First-principles data

compound  space group  system  theory  remark  result  expt.
SrPt2B2N  I4/mmm  at 5 GPa  r2SCAN  -  lattice constant a 3.828 Å; lattice constant c 10.49 Å; density 11.10 g/cm³; mean distance to the nearest neighbour 1.911 Å; mean distance from the Pt site to its 4 nearest neighbours 2.267 Å  -
Pb$_{2}$MgS$_{2}$Se  I4/mmm, tetragonal  -  HSE06  -  lattice constant a 4.127 Å; lattice constant c 17.49 Å; density 6.486 g/cm³; mean distance to the nearest neighbour 2.699 Å  -
calcium gallium oxide (Ca$_{3}$GaO)  Pm$\bar{3}$m, cubic  -  r2SCAN  -  lattice constant a 4.774 Å; density 3.144 g/cm³; mean distance to the nearest neighbour 2.585 Å; shortest distance from Ga to its first shell of neighbours 3.376 Å; longest distance from Ga to its first shell of neighbours 3.376 Å  -
Be2PN3  Cmc21  at 5 GPa  r2SCAN  -  lattice constant a 8.368 Å; lattice constant b 4.838 Å; lattice constant c 4.535 Å; density 3.293 g/cm³; mean distance to the nearest neighbour 1.651 Å; shortest distance from P to its first shell of neighbours 1.601 Å  Be2PN3 (Cmc21): a = 8.461, b = 4.878, c = 4.569 Å (powder X-ray diffraction, on the paper's own axes)
ordered Sr$_{0.5}$Ca$_{0.5}$Mg  C2/m, monoclinic  -  PBEsol  -  lattice constant a 8.091 Å; lattice constant b 8.117 Å; lattice constant c 3.988 Å; density 2.236 g/cm³; mean distance to the nearest neighbour 3.489 Å; mean distance from Sr to its 14 nearest neighbours 3.722 Å  -
ZnSe  R3m  -1% biaxial strain in the (0001) plane  HSE06  -  lattice constant a 3.988 Å; lattice constant c 39.80 Å; density 5.246 g/cm³; mean distance to the nearest neighbour 2.454 Å; shortest distance from Se to its first shell of neighbours 2.453 Å; longest distance from Se to its first shell of neighbours 2.470 Å  unstrained ZnSe (cubic, F-43m): density = 5.262 g/cm³ (single crystal, 298 K)
ScSF  P4/nmm, tetragonal  -  HSE06  -  lattice constant a 3.535 Å; lattice constant c 6.566 Å; density 3.886 g/cm³; mean distance to the nearest neighbour 2.423 Å; mean distance from Sc to its 4 nearest neighbours 2.306 Å  -
Ag  -  -  r2SCAN  -  lattice constant a 4.104 Å; density 10.36 g/cm³; mean distance to the nearest neighbour 2.902 Å; mean distance from Ag to its 12 nearest neighbours 2.902 Å  a = 4.09 Å (fcc, in calcined multiphase oxide composite powder, XRD Rietveld refinement), density = 10.5 g/cm³ (pure)
zinc oxide (ZnO$_{2}$)  Pa$\bar{3}$, cubic  -  r2SCAN  -  lattice constant a 4.873 Å; density 5.591 g/cm³; mean distance to the nearest neighbour 1.687 Å; shortest distance from O to its first shell of neighbours 1.481 Å; longest distance from O to its first shell of neighbours 1.481 Å  a = 4.871 Å (cubic, X-ray diffraction), density = 5.5 g/cm³
tantalum nickel silicide (TaNiSi)  F$\bar{4}$3m, cubic  at 15 GPa  r2SCAN  -  lattice constant a 5.509 Å; density 10.63 g/cm³; mean distance to the nearest neighbour 2.386 Å; shortest distance from Ta to its first shell of neighbours 2.386 Å; longest distance from Ta to its first shell of neighbours 2.386 Å; change in volume -6.268 %  -
Fe3GaAl2  P4/mmm  -  PBEsol  -  lattice constant a 2.851 Å; lattice constant c 8.525 Å; density 6.979 g/cm³; mean distance to the nearest neighbour 2.458 Å  -
Pd-Zn compound Pd$_{3}$Zn  I4/mmm, tetragonal  -  r2SCAN  -  lattice constant a 3.904 Å; lattice constant c 7.631 Å; density 10.98 g/cm³; mean distance to the nearest neighbour 2.729 Å  -
cerium iron germanide (CeFeGe$_{3}$)  I4mm, tetragonal  at 5 GPa  r2SCAN  -  lattice constant a 4.204 Å; lattice constant c 9.742 Å; density 7.983 g/cm³; mean distance to the nearest neighbour 2.407 Å; shortest distance from Fe to its first shell of neighbours 2.216 Å; longest distance from Fe to its first shell of neighbours 2.288 Å  CeFeGe3 (BaNiSn3 type, I4mm) at ambient pressure: a = 4.337 Å
Hf-Ir-Au compound Hf$_{4}$IrAu  P4/mmm, tetragonal  +2% uniaxial strain along [001]  r2SCAN  -  lattice constant a 3.220 Å; lattice constant c 11.36 Å; density 15.56 g/cm³; mean distance to the nearest neighbour 2.905 Å; shortest distance from Au to its first shell of neighbours 2.973 Å; longest distance from Au to its first shell of neighbours 3.220 Å  -
calcium silver phosphide (CaAgP)  P6$_{3}$/mmc, hexagonal  -  r2SCAN  -  lattice constant a 4.323 Å; lattice constant c 7.727 Å; density 4.752 g/cm³; mean distance to the nearest neighbour 2.716 Å; mean distance from Ag to its 3 nearest neighbours 2.496 Å  -
MnBaSO  P2$_{1}$/m, monoclinic  -  PBEsol  -  lattice constant a 6.659 Å; lattice constant b 6.020 Å; lattice constant c 7.935 Å; density 5.260 g/cm³; mean distance to the nearest neighbour 2.264 Å; β of the conventional cell 107.4 °  -
HfTi$_{3}$CN$_{3}$  P4mm, tetragonal  -  r2SCAN  -  lattice constant a 3.072 Å; lattice constant c 8.731 Å; density 7.578 g/cm³; mean distance to the nearest neighbour 2.104 Å  -
hcp Mg  P63/mmc  -  PBEsol  -  lattice constant a 3.169 Å; lattice constant c 5.171 Å; density 1.795 g/cm³; mean distance to the nearest neighbour 3.167 Å; mean distance from Mg to its 12 nearest neighbours 3.168 Å  a = 3.2, c = 5.2 Å, density = 1.74 g/cm³ (hex)
Al-Zn compound AlZn$_{3}$  R$\bar{3}$m, rhombohedral  -  r2SCAN  doubtful: the k-mesh, or the interpolation on it, may be too coarse  lattice constant a 5.583 Å; lattice constant c 6.610 Å  -
ordered In$_{0.6}$Al$_{0.4}$As$_{0.6}$Sb$_{0.4}$  R3m, rhombohedral  -  r2SCAN  -  lattice constant a 4.330 Å; lattice constant c 53.22 Å; density 4.997 g/cm³; mean distance to the nearest neighbour 2.606 Å  -
Zn$_{3}$Cd$_{3}$S$_{2}$Te$_{4}$  P3m1, trigonal  -  HSE06  -  lattice constant a 4.322 Å; lattice constant c 21.41 Å; density 5.314 g/cm³; mean distance to the nearest neighbour 2.590 Å; shortest distance from Cd to its first shell of neighbours 2.532 Å; longest distance from Cd to its first shell of neighbours 2.839 Å  -
B$_{2}$PAs  P$\bar{4}$m2, tetragonal  -  HSE06  -  lattice constant a 3.284 Å; lattice constant c 4.650 Å; density 4.222 g/cm³; mean distance to the nearest neighbour 1.996 Å; shortest distance from As to its first shell of neighbours 2.046 Å; longest distance from As to its first shell of neighbours 2.046 Å  -
Li2YO6I  R-3  -  r2SCAN  -  lattice constant a 5.137 Å; lattice constant c 15.16 Å; density 4.682 g/cm³; mean distance to the nearest neighbour 1.933 Å; shortest distance from Li to its first shell of neighbours 1.964 Å; longest distance from Li to its first shell of neighbours 1.964 Å  -
magnesium zinc nitride (Mg$_{3}$ZnN)  Pm$\bar{3}$m, cubic  -  r2SCAN  -  lattice constant a 4.250 Å; density 3.294 g/cm³; mean distance to the nearest neighbour 2.301 Å  -